Computed values

PBEsol gives orthorhombic ordered Hf$_{0.25}$Zr$_{0.5}$Ti$_{0.25}$O$_2$ in Cmm2, orthorhombic ((001) biaxial strain, ε = +0.8%) a volume of 12.2 Å³ per atom.
PET-OMat-S (machine-learned potential) gives tetragonal Sr$_2$TiRuO$_6$ in P4/mmm, tetragonal ((100) biaxial strain, ε = +2.4%) a volume of 12.7 Å³ per atom.
PBEsol gives orthorhombic Li$_2$CoCl$_4$ in Cmmm, orthorhombic a volume of 18.3 Å³ per atom.
PET-OMat-S (machine-learned potential) predicts that tetragonal ordered CdSe$_{0.5}$Te$_{0.5}$ in P4/mmm, tetragonal (under 1.5 GPa pressure) has a volume of 25.7 Å³ per atom.
PBEsol predicts that Sc4GaN5 in I4/m has a volume of 10.9 Å³ per atom.
GFN1-xTB (tight binding) predicts that orthorhombic ordered W$_{0.75}$Mo$_{0.25}$S$_{1.5}$Se$_{0.5}$ in Imm2, orthorhombic ((010) biaxial strain, ε = -1%) has a volume of 17.3 Å³ per atom.
BLYP+D3 predicts that tetragonal ZnSnSb$_2$ (zinc tin antimonide) in I$\bar{4}$2d, tetragonal has a volume of 33.1 Å³ per atom.
PBEsol predicts that rhombohedral BiAlO$_3$ in R3m, rhombohedral ((0001) biaxial strain, ε = +2.4%) has a volume of 11.5 Å³ per atom.
PBEsol predicts that hexagonal ordered YIn$_{0.5}$Ga$_{0.5}$Se$_3$ in P$\bar{6}$m2, hexagonal has a volume of 26.9 Å³ per atom.
PBE predicts that rhombohedral In$_6$GaAs$_7$ in R3m, rhombohedral ((0001) biaxial strain, ε = -0.5%) has a volume of 28.6 Å³ per atom.
PET-OMAD-S (machine-learned potential) predicts that tetragonal Ag$_2$SnPbI$_6$ in P4/m, tetragonal has a volume of 40.1 Å³ per atom.
SevenNet-l3i5 (machine-learned potential) gives aluminum orthophosphate tridymite in P6$_3$mc, hexagonal a volume of 17.8 Å³ per atom. Experimentally, AlPO4 (P3121) has a volume of 12.86 Å³/atom (diffraction).
PET-OMat-S (machine-learned potential) gives hexagonal ordered Hf$_{0.5}$Zr$_{0.5}$N in P$\bar{6}$m2, hexagonal a volume of 11.9 Å³ per atom.
MACE-MPA-0 (machine-learned potential) predicts that cubic ordered Rb$_{0.5}$K$_{0.5}$Au in Fm$\bar{3}$m, cubic (under 3 GPa pressure) has a volume of 29.4 Å³ per atom.
PBEsol predicts that Ge3Si5 in Pmm2 has a volume of 21.1 Å³ per atom.
PW91 gives PdCd3 in Pm-3m (+1.5% uniaxial strain along [001]) a volume of 19.4 Å³ per atom.
GFN1-xTB (tight binding) predicts that monoclinic ordered Sn$_{0.0625}$Si$_{0.4375}$Ge$_{0.5}$ in Cm, monoclinic ((100) biaxial strain, ε = +1.2%) has a volume of 24.0 Å³ per atom.
MACE-MPA-0 (machine-learned potential) predicts that Ca2BiTaO6 in I4/m (at 2 GPa) has a volume of 14.3 Å³ per atom.
r²SCAN+D3(BJ) predicts that cubic strontium titanium oxide in Pm$\bar{3}$m, cubic ((001) biaxial strain, ε = +1.5%) has a volume of 12.1 Å³ per atom. As measured, unstrained SrTiO3 (Pm-3m) has a volume of 11.91 Å³/atom (diffraction).
SCAN predicts that rock-salt VN in Fm-3m has a volume of 8.7 Å³ per atom. Measurements on it find a volume of 8.79 Å³/atom (diffraction).
PBE predicts that tetragonal Sr$_2$SnTiO$_6$ in I4/m, tetragonal has a volume of 13.0 Å³ per atom.
SCAN predicts that trigonal ordered Si$_{0.5}$Ge$_{0.5}$ in P3m1, trigonal has a volume of 21.3 Å³ per atom.
r2SCAN gives BiRuO3 in R3c a volume of 12.1 Å³ per atom.
MACE-MPA-0+D3(BJ) (machine-learned potential) gives NaCl-type rubidium bromide a volume of 40.4 Å³ per atom. In experiments on RbBr (Fm-3m), the volume is 40.65 Å³/atom (diffraction).